Calculated properties

TM run on Na2MnTeO6 (R3), spins ferromagnetic finished: net moment = 0.3 μB per atom
revTPSS run on Cs2PtSb2 (Cmcm) finished: theoretical smallest direct gap = 0.896 eV
MACE-MPA-0 (machine-learned potential) run on lanthanum manganite (P4/mbm) finished: volume = 12 Å³ per atom [observed: LaMnO3 (Pnma): volume = 12.24 Å³/atom (diffraction)]
DFT (PBEsol) run on MnReIr8 (P4/m), spins parallel finished: theoretical band gap = 0.0 eV
r2SCAN meta-GGA run on Nb2CrRu (Fm-3m) (remark: doubtful) finished: mean Fermi velocity = 4.049 10⁵ m/s
HLE17 run on Ag3SO4F (P-43m), -3.6% biaxial strain in the (001) plane finished: mean electron mass = 0.51 electron masses
r2SCAN meta-GGA run on Ba2CoZnO2S2 (P3m1), +2.4% biaxial strain in the (0001) plane finished: mean electron mass = 2.55 electron masses
r2SCAN meta-GGA run on TiMoTaO6 (P-31c), +3% uniaxial strain along [11-20] finished: lattice constant c = 8.794 Å, density = 6.832 g/cm³, mean distance to the nearest neighbour = 1.994 Å, shortest distance from Ta to its first shell of neighbours = 1.987 Å, longest distance from Ta to its first shell of neighbours = 2.007 Å, mean transverse strain = -1.059 %
r2SCAN meta-GGA run on Mn5Pt4Au (P4/mmm), no spin finished: lattice constant a = 2.629 Å, lattice constant c = 18.99 Å, density = 15.85 g/cm³, mean distance to the nearest neighbour = 2.627 Å
SevenNet-l3i5 (machine-learned potential) run on Pb5SnS3Te3 (P3m1) (remark: without LO-TO splitting) finished: top optical phonon = 212 cm⁻¹
DFT (PBEsol) run on Mg5OSe4 (Immm) finished: lowest optical phonon at the zone centre (negative if imaginary) = -220.5 cm⁻¹
HLE16 run on wadsleyite-type zinc silicate, -1.5% biaxial strain in the (001) plane finished: theoretical smallest direct gap = 4.008 eV [observed: unstrained Zn2SiO4 (willemite, R-3): band gap = 5.4 eV]
HSE06 hybrid DFT run on AgCdAlTe3 (Cm), +1.6% biaxial strain in the (001) plane finished: longest distance from Cd to its first shell of neighbours = 2.885 Å, strain normal to the (001) plane = -1.708 %
optPBE-vdW run on NbCo3 (I4/mmm), at 6 GPa finished: density of states within about 0.2 eV of the Fermi level = 1.130 states/eV per atom, mean Fermi velocity = 2.414 10⁵ m/s, spin polarisation near the Fermi level = -9.91 %, largest spin moment on one atom = 0.771 μB, magnetocrystalline anisotropy (positive for an easy axis) = 0.027 meV/atom, magnetocrystalline anisotropy per volume (positive for an easy axis) = 0.385 MJ/m³
DFT (PBEsol) run on K2SCl4Br2 (I4/mmm) finished: energy of formation = -1.0 eV per atom
r2SCAN meta-GGA run on Ca2Pd3AgGa4 (P-4m2), -0.5% biaxial strain in the (001) plane finished: strain normal to the (001) plane = 0.653 %
optPBE-vdW run on MoPd4Ag (Pmmm), +1.2% biaxial strain in the (010) plane finished: volume = 16 Å³ per atom
r2SCAN meta-GGA run on ZnAl2S2TeSe (P1) finished: hole mass (harmonic mean over directions) = 1.001 m_e, median energy of the optical transitions = 6.157 eV
EAM (force field) run on Fe7Cu (Fm-3m) (remark: without LO-TO splitting) finished: top optical phonon = 267 cm⁻¹
mBEEF run on Ti4CrN4 (I4/m) finished: density of states within about 0.2 eV of the Fermi level = 0.428 states/eV per atom, spin polarisation near the Fermi level = -19.34 %, largest spin moment on one atom = 2.358 μB
rMS-RPBEl run on FeGaO4 (P2_1/c) (remark: not the ground state; doubtful: it includes the strain energy of another functional's geometry) finished: energy of formation = -1.1 eV per atom
DFT (PBEsol) run on TaPd (Pm-3m) finished: volume = 16 Å³ per atom
PBEsol+DMFT run on PdCoNi4 (Pmmm) finished: largest lasting moment of a d shell in the paramagnet = 1.351 μB, largest instantaneous moment of a d shell = 1.792 μB, mass enhancement of the quasiparticles = 2.739
HSEsol+SOC run on Ti3GaC (Pm-3m), +3% biaxial strain in the (001) plane, other dimensions held finished: theoretical band gap = 0.0 eV
r2SCAN meta-GGA run on Zr5B4 (R-3m), on the lattice of Zr5C4 finished: mean distance to the nearest neighbour = 2.350 Å, mean distance from the B site to its 6 nearest neighbours = 2.376 Å
DFT (PBEsol) run on CaAuBi (P6_3/mmc) finished: energy of formation = -0.7 eV per atom
AM05 run on TiGeO4 (I-4m2) finished: bulk modulus = 194 GPa
r2SCAN meta-GGA run on MnP-type MoAs (Pnma), -1% biaxial strain in the (001) plane finished: density of states within about 0.2 eV of the Fermi level = 0.526 states/eV per atom, energy relative to the unstrained cell = 2.436 meV/atom, mean in-plane stress, positive in tension = -2.576 GPa
N12 run on gadolinium stannate (Fd-3m), +5.4% shear strain between [110] and [001] finished: largest spin moment on one atom = 6.743 μB [observed: unstrained Gd2Sn2O7 (pyrochlore, Fd-3m): ordered moment = 6 μB (for Gd, 0.1 K, powder neutron diffraction)]
HSE06 hybrid DFT run on BaCe2O4 (Cmcm) finished: largest spin moment on one atom = 0.970 μB
HSE03 run on Ba2Au2Zn (C2/m) finished: volume = 31 Å³ per atom
HSE06 hybrid DFT run on V7Cu (I4/mmm) finished: lowest optical phonon at the zone centre (negative if imaginary) = 92.59 cm⁻¹